| Crystal | Space group | Case | measured | Method | Remark | Result |
|---|---|---|---|---|---|---|
| pair of neutral Cd and Lu atoms in vacuum | - | energy: CM frame, scattering: classical, potential: repulsive part, state: lowest found | - | scalar-relativistic LDA | not checked against measurements | σ_MT(E = 100 eV) 5.19 Å²; σ_MT(E = 300 eV) 3.34 Å²; σ_MT(E = 1000 eV) 1.95 Å²; σ_MT(E = 3000 eV) 1.11 Å² |
| diamond cubic Si | Fd-3m | Y on Si's site, in its lowest form at each charge | - | DFT-HSE06 | - | transition level ε(1+/0) measured from the VBM 0.26 eV; rate of change with pressure of E_T − E_V for the (+1/0) level 4 meV/GPa; pressure derivative of the (+1/0) level depth below the conduction-band minimum -22 meV/GPa |
| LiCa2Si3 | Pnnm | axes c < a < b | a = 10.5, b = 11.24, c = 4.39 Å (diffraction, on the paper's own axes) | DFT-r2SCAN | - | unit-cell parameter a 10.499 Å; length of lattice vector b 11.229 Å; c lattice constant 4.376 Å |
| TiI2 adsorbed on Si-terminated C54-TiSi2(111) | - | - | - | RPBE//rev-vdW-DF2 | the same calculation in rev-vdW-DF2 missed its lab check | E_f [reference phases: Ti(s), HI(g), H2(g)] -3.11 eV |
| amorphous-phase Si2N2O | - | reaction Si-N + NH3 → Si-NH2 + H-N of one molecule with one Si-N bond, one typical site, r(Si–N) = 1.69 Å, CN of attacked Si = 1 O + 3 N, CN of leaving N = 3 Si, θ(Si–N–Si) = 90°, 156° from the reacting bond | - | transition-state theory on r2SCAN+rVV10 | not checked against measurements; a learned potential made the glass; rough, as the saddle's unstable mode wasn't resolved; the attacked bond doesn't fully break; a higher saddle may lie on the way; no tunnelling or back reaction | log10 of the attempt frequency in s⁻¹ at 900 °C, including the zero-point energy factor 13.2 |
| PtCl2(CO)2 + Si2H6 → Pt(SiH3)Cl(CO)2 + SiH3Cl (silylation, gas phase) | - | - | - | ωB97M-V//ωB97X-D3(BJ) | not checked against measurements | enthalpy of reaction at 298 K -121.3 kJ mol⁻¹; ΔG of reaction at 100 °C and 1 bar -124.8 kJ mol⁻¹; ΔG of reaction at 200 °C and 1 bar -125.4 kJ mol⁻¹; ΔG of reaction at 300 °C and 1 bar -125.8 kJ mol⁻¹; ΔG of reaction at 400 °C and 1 bar -126.2 kJ mol⁻¹ |
| gas-phase dissociative electron attachment e⁻ + SiF3(OiPr) → SiF2(OiPr) + F⁻ | - | - | - | B2GP-PLYP-D3(BJ)//ωB97X-D3(BJ) | not checked against measurements | thermochemical onset at 0 K 3.63 eV |
| NH2* + O* → NH* + OH* on Ir(111) | - | - | - | RPBE//rev-vdW-DF2 | not checked against measurements | reaction energy with each species adsorbed separately 0.05 eV |
| hydroxylated m-ZrO2(-111), bridging OH coverage 4.5 nm⁻² | - | MoO2Cl2 adsorbed on a full inhibitor layer of butylphosphonic acid (bound by BuPO3H2 + OH* → PC4H10O3* + H2O; 4.5 per nm²), supercell area of 1.33 nm² | - | HSE06-D3(BJ)//r2SCAN+rVV10 | not checked against measurements; the reference layer relaxed to a lower form | energy of molecular adsorption, with negative values meaning bound -0.61 eV |
| monoclinic HfO2, space group P21/c, doped with aluminum (12.5% of cation sites) and containing 3.12% compensating oxygen vacancies | - | coherent with the (111) plane of the polar phase at +2% biaxial strain, in its own most stable orientation, one SQS supercell (Hf28Al4O62) | - | r2SCAN+rVV10 | the monoclinic phase is strongly distorted | crystallographic density 9.025 g/cm³; effective infrared-active mode frequency 283 cm⁻¹ |
| additional In atom dissolved in a-SiC:H (42% H) | - | E_F = E_CBM − E_g/2 | - | DD-PBE0 on r2SCAN geometries | not checked against measurements; the glass is a bond-switching model; no lower charge was tried | energetically favored charge state 1 e |
| zirconium-doped wurtzite Al0.75Sc0.25N (6.25% of the cation sites) with 2.08% compensating cation vacancies | - | (0001) growth plane, -3% biaxial strain, disorder represented by a single quasi-random Al32Sc12Zr3N48 supercell | - | DFT-PBEsol | the same calculation in r2SCAN+rVV10 missed its lab check | ordinary component of the high-frequency dielectric tensor, E ⊥ c 5.48; optical dielectric constant along the c-axis 5.79 |
| clean TiN (100) facet | - | reaction aniline → C6H6N* + H* (by C-H scission, with the H going to the surface's N), supercell area of 1.16 nm² | - | r2SCAN+rVV10 | - | d(H–N) of the new bond in the product 1.03 Å |
| Si(CH3)2(OCH(CH2N(CH3)2)(CH3)) adsorbed on Cu(111) | - | - | - | optB88-vdW//rev-vdW-DF2 | the same calculation in rev-vdW-DF2 missed its lab check | ΔE_form against gas-phase CH4, NH3, H2O, SiH4 and H2 2.82 eV |
| amorphous Si3N4 with 4.3 NH2 and 4.3 NH per nm² | - | reaction Ru(tmm)(CO)3 → Ru(tmm)(CO)2* + CO (Ru(tmm)(CO)3 = tricarbonyl(trimethylenemethane)ruthenium) at a full inhibitor layer of benzenethiol (bound by PhSH + NH2* → C6H5S* + NH3; 3.4 per nm²), less one molecule per cell,, 1.16 nm² cell | - | rev-vdW-DF2//r2SCAN+rVV10 | not checked against measurements; its edge-sharing tetrahedra may be unusually reactive; one patch of a glass that a learned potential made; the slab has a lower form | reaction energy to the adsorbed products, relative to the separated reactants 1.07 eV; reaction energy to the fully separated products, referenced to the separated reactants 1.21 eV |
| the gas-phase dissociative ionization e⁻ + AcOnBu → CH3C(O)OCH2 + nPr⁺ (rearranged) + 2 e⁻ | - | parent molecule: butyl acetate | - | r2SCAN-D4//ωB97X-D3(BJ) | a structure keeps a stray imaginary mode | thermochemical onset at 0 K 10.60 eV |